DFT results

PbHgF8 (space group P4/mbm); DFT (r2SCAN); formation energy from the elements: -1.5 eV/atom
BaHg2 (space group P6/mmm); DFT (r2SCAN); formation energy from the elements: -0.6 eV/atom
RhO2H (space group P213); r2SCAN+rVV10; formation energy from the elements: -1.0 eV/atom
CsPt2S3 (space group R-3m); HSEsol; formation energy from the elements: -0.9 eV/atom
zinc-blende GaSb (space group F-43m); r2SCAN+rVV10; formation energy from the elements: -0.2 eV/atom [experiment: formation enthalpy -44 kJ/mol (zincblende, 298 K)]
cubic AuCaCu₄ (space group F4̄3m); DFT (r2SCAN); formation energy from the elements: -0.2 eV/atom
tetragonal AlNa₃P₂ (space group I4̄2d); DFT (r2SCAN); formation energy from the elements: -0.6 eV/atom
trigonal As₂CoTi (space group P3̄m1); DFT (r2SCAN); formation energy from the elements: -0.6 eV/atom
monoclinic C₃Gd₆Re (space group C2/m); DFT (r2SCAN); formation energy from the elements: 0.0 eV/atom
triclinic Al₂H₈Mg (space group P1); vdW-DF-cx; formation energy from the elements: 0.0 eV/atom [experiment: Al2H8Mg (P-3m1): formation enthalpy -80.33 kJ/mol (powder, Calvet microcalorimetry)]
orthorhombic KRbTe₃ (space group Pmmn); DFT (r2SCAN); formation energy from the elements: -0.9 eV/atom
tetragonal Cs₃F₁₁Pb₂ (space group I4/mmm); DFT (r2SCAN); formation energy from the elements: -2.5 eV/atom